Computed values

Calculations on LiYZn4Ge4 in P4mm with SevenNet-0 (machine-learned potential) (remark: without LO-TO splitting) yield a highest zone-center phonon of 252 cm⁻¹. With PET-OMat-S (machine-learned potential), we obtain for monoclinic Li₂Mn₃NbO₈ in C2/m (remark: without LO-TO splitting) a highest zone-center phonon of 692 cm⁻¹. With DFT-LDA, we obtain for Ti2TaVSi4 in Pmm2 (remark: doubtful: it includes the strain energy of another functional's geometry) a formation energy of -0.44 eV per atom. Calculations on vacancy-ordered double perovskite Cs₂TeCl₆ (+2% biaxial strain in the (001) plane) with GGA-PBEsol yield a calculated smallest direct gap of 2.810 eV. Calculations on rhombohedral CoCu₂Al₂ in R3m (+2% biaxial strain in the (0001) plane, other dimensions held) with GGA-PBE yield a calculated band gap of 0.00 eV. Calculations on CuAu-ordered InGaSb₂ with GGA-PBE yield a density of 5.353 g/cm³, a mean distance to the nearest neighbour of 2.754 Å, a lattice constant a of 4.540 Å, a lattice constant c of 6.443 Å and a mean distance from the Sb site to its 4 nearest neighbours of 2.785 Å. Calculations on CaZrO3 in P4mm with GGA-PBE yield a calculated smallest direct gap of 3.969 eV. With GGA-PBEsol, we obtain for monoclinic Zn₂GeSiN₄ in Pc (+1% biaxial strain in the (100) plane) a calculated smallest direct gap of 2.365 eV. With MACE-MPA-0 (machine-learned potential), we obtain for MnFe in P4/mmm (+1.6% uniaxial strain along [001]) an energy relative to the unstrained cell of 1.768 meV/atom and a uniaxial stress, positive in tension of 3.436 GPa. Calculations on A15-type V₃Ge with GGA-PBE yield a formation energy of -0.34 eV per atom. Experimentally, it has a formation enthalpy of -141.2 kJ/mol (cubic, 298 K). Calculations on tetragonal Mg₅Se₄Te in I4̄m2 with revPBE+D3(BJ) yield a formation energy of -1.07 eV per atom. Calculations on tetragonal InMnF₄ in I4/mcm with r²SCAN yield a largest spin moment on one atom of 3.800 μB. Calculations on tetragonal Pb₂HfTiO₆ in P4mm with PBE+U (remark: doubtful: it includes the strain energy of another functional's geometry) yield an energy relative to the Pmm2 structure of -3.92 meV/atom. Calculations on CsCl-type RuSi with RPBE yield a bulk modulus of 249 GPa. With GGA-PBE, we obtain for cubic MgAgInSn in F4̄3m a density of states within about 0.2 eV of the Fermi level of 0.369 states/eV per atom and a mean Fermi velocity of 8.918 10⁵ m/s. Calculations on vacancy-ordered double perovskite K₂TiCl₆ with GGA-PBEsol yield a volume of 25.5 Å³ per atom. When K2TiCl6 (Fm-3m) is measured, the volume is 26.08 Å³/atom (diffraction). Calculations on Nb2AsP in Cc with r²SCAN+rVV10 (remark: doubtful: it includes the strain energy of another functional's geometry) yield a formation energy of -0.94 eV per atom. With GLLB-SC, we obtain for monoclinic TiSi₂O₆ in C2 (-3.6% uniaxial strain along [010]) a hole mass (harmonic mean over directions) of 3.082 m_e. With GGA-PBE, we obtain for Ti2N2O in Cmc21 (-2% uniaxial strain along [001]) an electron effective mass of 0.95 electron masses. Calculations on Ta2O5 in I4/mmm with HSE06@PBE yield a calculated smallest direct gap of 3.435 eV. As measured, Ta2O5 (Amm2) has a band gap of 4.0 eV (powder, diffuse reflectance). Calculations on Ta5NbC6 in P-6 with SevenNet-0 (machine-learned potential) yield a bulk modulus of 306 GPa. Calculations on tetragonal Zn₂SSe in P4̄m2 (+2% biaxial strain in the (001) plane) with LAK yield a volume of 22.3 Å³ per atom. Calculations on tetragonal Y₂ScAlO₆ in P4/mmm with GGA-PBE yield a calculated band gap of 2.39 eV. Calculations on orthorhombic PtNiSi₂ in Pmn2₁ (+0.8% biaxial strain in the (100) plane) with GGA-PBE yield a longest distance from Pt to its first shell of neighbours of 2.843 Å and a strain normal to the (100) plane of -0.978 %. Calculations on tetragonal V₂Se₅ in I4/mmm (at 3 GPa) with DFT-LDA yield a density of states within about 0.2 eV of the Fermi level of 0.707 states/eV per atom. With rSCAN, we obtain for trigonal Pt₃TeSe₅ in P31m (remark: doubtful: it includes the strain energy of another functional's geometry) a formation energy of -0.41 eV per atom. With Tersoff (force field), we obtain for SiGe in Pmm2 a bulk modulus of 86 GPa. With GFN1-xTB (tight binding), we obtain for trigonal NbWSSe₃ in P3m1 (+3% biaxial strain in the (0001) plane) a density of states within about 0.2 eV of the Fermi level of 0.830 states/eV per atom, an energy relative to the unstrained cell of 16.11 meV/atom and a mean in-plane stress, positive in tension of 4.474 GPa. Calculations on tetragonal Sr₃HfSnO₇ in I4mm with GGA-PBE yield a calculated band gap of 3.07 eV. Calculations on rhombohedral Co₃Pb₂S₂ in R3̄m with SevenNet-l3i5 (machine-learned potential) yield a lowest optical phonon at the zone centre (negative if imaginary) of -50.46 cm⁻¹. With LAK, we obtain for an ultrathin sheet of Zr₂SnPtSe₈ a calculated smallest direct gap of 0.856 eV. With DFT-LDA, we obtain for InAlN2 in P3m1 (-1.5% uniaxial strain along [0001]) (remark: doubtful) a mean electronic relative permittivity of 6.113.